C7H5NdO7S (P-1): calculated and measured properties

Volume: calculated: r2SCAN+rVV10 10.66 Å³/atom | experiment: 10.90 Å³/atom (293 K, diffraction)